Simulation summary

Q: What does r²SCANh give for monoclinic Bi1 In7 La24 O48 (Cm, no. 8)?
A: The volume is 16 Å³/atom.

Task: estimate the r²SCANh result for rhombohedral Al15 Ga1 O32 Zn8 (R$\bar{3}$m, no. 166).
Answer: volume 9 Å³/atom

Task: estimate the r²SCAN result for β-tin germanium (I4$_{1}$/amd, no. 141).
Answer: volume 19 Å³/atom
In the lab, Ge (Fd-3m) shows a volume of 22.63 Å³/atom (diffraction).

Q: What does r²SCAN give for tetragonal Ca4 Nb1 O32 V8 Zr3 (I$\bar{4}$2m, no. 121)?
A: The volume is 12 Å³/atom.

Task: estimate the r²SCANh result for rhombohedral S32 Ti15 W1 (R$\bar{3}$m, no. 166).
Answer: volume 20 Å³/atom

Task: estimate the r²SCAN+rVV10 result for CO2 (Cmce).
Answer: volume 13 Å³/atom
In experiments on CO2 (Pa-3), the volume is 14.82 Å³/atom (150 K, diffraction).

Q: What does r²SCAN+rVV10 give for monoclinic N2 Y3 (C2/m, no. 12)?
A: The volume is 18 Å³/atom.

Q: What does r²SCAN give for yavapaiite-type BaGe(PO$_{4}$)$_{2}$?
A: The volume is 13 Å³/atom.
When BaGe(PO4)2 (C2/m) is measured, the volume is 12.95 Å³/atom (293 K, diffraction).

Q: What does r²SCAN+rVV10 give for tetragonal Ag1 Ca2 Ga1 Te4 (I$\bar{4}$2m, no. 121)?
A: The volume is 37 Å³/atom.

Task: estimate the r²SCAN result for orthorhombic As4 Cd5 Rb2 (Cmcm, no. 63).
Answer: volume 27 Å³/atom
Experiment gives it a volume of 26.81 Å³/atom (200 K, diffraction).

Task: estimate the r²SCAN result for orthorhombic In1 Rh2 Sn2 (Pmmn, no. 59) (spin-paired calculation).
Answer: volume 19 Å³/atom

Q: What does r²SCAN give for rhombohedral F6 Hf1 Zn1 (R$\bar{3}$, no. 148)?
A: The volume is 14 Å³/atom.

Q: What does r²SCAN give for PbInO2 (R-3m)?
A: The volume is 17 Å³/atom.

Task: estimate the r²SCAN result for tetragonal La1 Mg2 N4 P1 (I$\bar{4}$2m, no. 121).
Answer: volume 12 Å³/atom

Task: estimate the r²SCAN result for tetragonal As2 Ba1 Fe1 Ir1 (I$\bar{4}$m2, no. 119).
Answer: volume 21 Å³/atom

Q: What does r²SCAN give for orthorhombic Ge4 Ni7 Y3 (Immm, no. 71)?
A: The volume is 15 Å³/atom.